First-principles data

[PET-OMat-S (machine-learned potential)] HfZn2Al (P4/mmm) (remark: without LO-TO splitting): ω_max(Γ) = 294 cm⁻¹
[GGA-PBEsol] orthorhombic BaMgOS (Cmcm, orthorhombic) (remark: without LO-TO splitting): ω_max(Γ) = 662 cm⁻¹
[PET-MAD-S 1.6 (machine-learned potential)] orthorhombic Cs2Au2Br5F (Fmm2, orthorhombic) (remark: without LO-TO splitting): ω_max(Γ) = 424 cm⁻¹
[GGA-PBEsol] rock-salt GeC (Fm-3m) (remark: without LO-TO splitting): ω_max(Γ) = 205 cm⁻¹
[PET-MAD-S 1.6 (machine-learned potential)] TeMoO6 (Cmcm) (remark: without LO-TO splitting): ω_max(Γ) = 1008 cm⁻¹
[MACE-MPA-0+D3(BJ) (machine-learned potential)] cuprite-type Ag2O, -0.8% (110) biaxial strain (remark: without LO-TO splitting): ω_max(Γ) = 524 cm⁻¹ [observed: unstrained Ag2O (Pn-3m): highest zone-centre phonon 540 cm⁻¹ (powder, 300 K, far-infrared absorption)]
[vdW-DF-cx] trigonal ordered Mg0.5Hg0.5Se (P3m1, trigonal), -0.75% [1-100] uniaxial strain (remark: without LO-TO splitting): ω_max(Γ) = 272 cm⁻¹
[GGA-PBEsol] MgGa2GeN4 (I-4), -0.75% biaxial strain in the (001) plane (remark: without LO-TO splitting): ω_max(Γ) = 702 cm⁻¹
[optB88-vdW] tetragonal HfGeN2 (P4/mmm, tetragonal) (remark: without LO-TO splitting): ω_max(Γ) = 401 cm⁻¹
[PET-OMat-S (machine-learned potential)] tetragonal PtAl2 (I4/mmm, tetragonal), -3% (001) biaxial strain (remark: without LO-TO splitting): ω_max(Γ) = 419 cm⁻¹
[SevenNet-0 (machine-learned potential)] monoclinic ordered Mg0.375Cd0.625O (Pm, monoclinic) (remark: without LO-TO splitting): ω_max(Γ) = 538 cm⁻¹
[DFT-LDA] MgHgS2 (R3m), -0.8% uniaxial strain along [11-20] (remark: without LO-TO splitting): ω_max(Γ) = 343 cm⁻¹
[GGA-PBEsol] B20 CoGe (P213) (remark: without LO-TO splitting): ω_max(Γ) = 300 cm⁻¹
[GGA-PBEsol] rock-salt PbTe (Fm-3m, cubic) (remark: without LO-TO splitting): ω_max(Γ) = 45 cm⁻¹ [observed: highest zone-centre phonon 25.81 cm⁻¹ (rocksalt, single crystal, 100 K, inelastic neutron scattering)]
[MACE-MPA-0 (machine-learned potential)] FeSi-type OsSi (remark: without LO-TO splitting): ω_max(Γ) = 447 cm⁻¹
[MACE-MPA-0 (machine-learned potential)] trigonal Hf3Ta3Al2C4 (P3m1, trigonal) (remark: without LO-TO splitting): ω_max(Γ) = 592 cm⁻¹
[PET-OMat-S (machine-learned potential)] trigonal Ba3PbMn4O12 (P-3m1, trigonal) (remark: not the ground state; without LO-TO splitting): ω_max(Γ) = 654 cm⁻¹
[r²SCAN] α-Ti, +2.25% [0001] uniaxial strain (remark: without LO-TO splitting): ω_max(Γ) = 164 cm⁻¹
[SevenNet-l3i5 (machine-learned potential)] rhombohedral Ti3InO6 (R3, rhombohedral) (remark: without LO-TO splitting): ω_max(Γ) = 542 cm⁻¹
[MACE-MPA-0 (machine-learned potential)] Zn4TeO7 (F-43m) (remark: without LO-TO splitting): ω_max(Γ) = 624 cm⁻¹
[PET-OMat-S (machine-learned potential)] rhombohedral ordered PbS0.5Se0.5 (R-3m, rhombohedral), P = 0.5 GPa (remark: without LO-TO splitting): ω_max(Γ) = 185 cm⁻¹
[SevenNet-l3i5 (machine-learned potential)] tetragonal MgZn2O3 (I-4m2, tetragonal), +2.4% (001) biaxial strain, out-of-plane dimension fixed (remark: without LO-TO splitting): ω_max(Γ) = 527 cm⁻¹
[GGA-PBE] ZB GaAs, +2% [111] uniaxial strain (remark: without LO-TO splitting): ω_max(Γ) = 254 cm⁻¹ [observed: unstrained GaAs (F-43m): highest zone-centre phonon 269.1 cm⁻¹ (polycrystal, 295 K, micro-Raman)]
[SevenNet-0 (machine-learned potential)] TaSbO5 (I4mm) (remark: without LO-TO splitting): ω_max(Γ) = 996 cm⁻¹
[MACE-MPA-0 (machine-learned potential)] monoclinic Zr2Ta5C7 (C2/m, monoclinic) (remark: without LO-TO splitting): ω_max(Γ) = 687 cm⁻¹
[r²SCAN] tetragonal YSc2InN4 (I-4m2, tetragonal), +1.5% (001) biaxial strain, out-of-plane dimension fixed (remark: without LO-TO splitting): ω_max(Γ) = 521 cm⁻¹
[PET-OMat-S (machine-learned potential)] trigonal B3AlIn2N6 (P31m, trigonal) (remark: without LO-TO splitting): ω_max(Γ) = 1087 cm⁻¹
[PET-OMat-S (machine-learned potential)] hexagonal La2Sn (P63/mmc, hexagonal), lattice parameters set to La2Pb values (remark: without LO-TO splitting): ω_max(Γ) = 123 cm⁻¹
[PET-MAD-S 1.6 (machine-learned potential)] LaAgAl3 (I4mm), on the lattice of LaCuAl3 (remark: without LO-TO splitting): ω_max(Γ) = 360 cm⁻¹
[PBE+D3(BJ)] cubic BeCl2 (Fm-3m, cubic) (remark: without LO-TO splitting): ω_max(Γ) = 227 cm⁻¹
[PET-OMAD-S+D3(BJ) (machine-learned potential)] trigonal Ga2AlAs3 (P3m1, trigonal) (remark: without LO-TO splitting): ω_max(Γ) = 369 cm⁻¹
[GGA-PBE] half-Heusler TiNiSn, +2.25% (001) biaxial strain (remark: without LO-TO splitting): ω_max(Γ) = 240 cm⁻¹ [observed: unstrained TiNiSn (F-43m): highest zone-centre phonon 255 cm⁻¹ (Raman spectroscopy)]